Within GW (G0W0 from PBE), GeSi3 (P3m1) (under biaxial strain of -1% in the (10-10) plane) is found to have a calculated band gap of 0.7 eV. β-Ge3N4 (P63/m) (relaxed from P63) was studied in PBE0, where its calculated band gap equals 4.0 eV. Within PBE, SrBaZr2O6 (P4/mmm) (on the lattice of SrPbZr2O6) is found to have a calculated band gap of 3.3 eV. In3AlAs4 (Pm) was studied in rev-vdW-DF2 (remark: doubtful: the gap is so narrow that the bands may be crossed or inverted), where its calculated band gap equals 0.0 eV. Within HSEsol, GeSc2TiO6 (R3) is found to have a calculated band gap of 2.7 eV. Mg5Cd2O7 (C2/m) was studied in HSE06, where its calculated band gap equals 3.2 eV. GeSi5 (Pmma) was studied in GW (G0W0 from PBE), where its calculated band gap equals 1.0 eV. YScGaN3 (P3m1) was studied in GLLB-SC, where its calculated band gap equals 2.3 eV. Within r²SCAN, rammelsbergite (NiAs2) (Pnnm) (+1.6% biaxial strain in the (001) plane) is found to have a calculated band gap of 0.0 eV. Experiment gives unstrained NiAs2 (β, rammelsbergite, marcasite type, Pnnm) a band gap of 0.05 eV (ceramic, thermal gap, approximate, from data at 400-500 K, resistivity vs temperature). Within HSE06@PBE, CsHClF (Ima2) is found to have a calculated band gap of 6.6 eV. Pb4S2SeTe (P2/m) (-1.5% biaxial strain in the (001) plane) was studied in PBE (remark: doubtful: the gap is so narrow that the bands may be crossed or inverted), where its calculated band gap equals 0.1 eV. Within PBE0, K3Cl2Br (P-3m1) (under biaxial strain of +1% in the (0001) plane) is found to have a calculated band gap of 6.6 eV. MgCdZn2O4 (P3m1) (P3m1 chemical order, 40% hetero-pairs) was studied in HSE06@PBE, where its calculated band gap equals 1.9 eV. Pb4Ge3Sn (Pmm2) was studied in PBEsol, where its calculated band gap equals 0.0 eV. L10 NiCu (P4/mmm) (ε_[110] = -0.5%, uniaxial) was studied in optB88-vdW, where its calculated band gap equals 0.0 eV. SnPtS2Se2 (Pm) was studied in HSEsol, where its calculated band gap equals 0.8 eV. Hg3Sb2P4 (P-43m) was studied in PBE, where its calculated band gap equals 0.0 eV. A 2D sheet of MoSSe was studied in HSE03, where its calculated band gap equals 1.9 eV. B2NP (P3m1) was studied in B3PW91, where its calculated band gap equals 1.6 eV. Within GW (G0W0 from PBEsol), PbCl2 (Fm-3m) is found to have a calculated band gap of 4.5 eV. When PbCl2 (orthorhombic, Pnma) is measured, the band gap is 4.88 eV (298 K). CrSBr (Pmmn) was studied in LDA (remark: doubtful: the gap is so narrow that the bands may be crossed or inverted), where its calculated band gap equals 0.1 eV. Experimentally, it has a band gap of 1.5 eV (FeOCl type, electronic gap, approximate). ScInAlN3 (Imm2) (+2.4% uniaxial strain along [001], other dimensions held) was studied in AM05, where its calculated band gap equals 1.6 eV. Within PBE0@PBE, Cs4HFBr2 (Cmmm) (lattice parameters set to Cs4HFI2 values) is found to have a calculated band gap of 4.5 eV. scheelite SrWO4 (-4.5% equibiaxial strain in (001), other strain components zero) was studied in WC, where its calculated band gap equals 4.4 eV. A 2D sheet of BiAsSe2Te (both in-plane lattice constants changed by -2%) was studied in PBE, where its calculated band gap equals 1.0 eV. Within PBE0, 2H delafossite CuAlO2 (+2.4% equibiaxial strain in (0001), other strain components zero) is found to have a calculated band gap of 4.2 eV. rocksalt InTe (+1% equibiaxial strain in (001), other strain components zero) was studied in LDA, where its calculated band gap equals 0.0 eV. Measurements on unstrained InTe (tetragonal TlSe-type, I4/mcm) find a band gap of 0.4 eV (77 K, scanning tunnelling spectroscopy). Within GW (G0W0 from PBE), Mg2SiGeO6 (R3) (under biaxial strain of +1.5% in the (0001) plane) is found to have a calculated band gap of 7.2 eV. Within HSE06@PBE, InGaS2 (R3m) (under biaxial strain of +2% in the (0001) plane) is found to have a calculated band gap of 1.1 eV. GaAl2As3 (P3m1) (under biaxial strain of +0.5% in the (0001) plane) was studied in HSE06@PBE, where its calculated band gap equals 1.8 eV. SnSiO4 (P-6m2) was studied in HSE06@PBE, where its calculated band gap equals 4.5 eV. Ba2HfPbO6 (P4/mmm) (ε_[001] = -2.4%, uniaxial) was studied in PBE, where its calculated band gap equals 0.6 eV.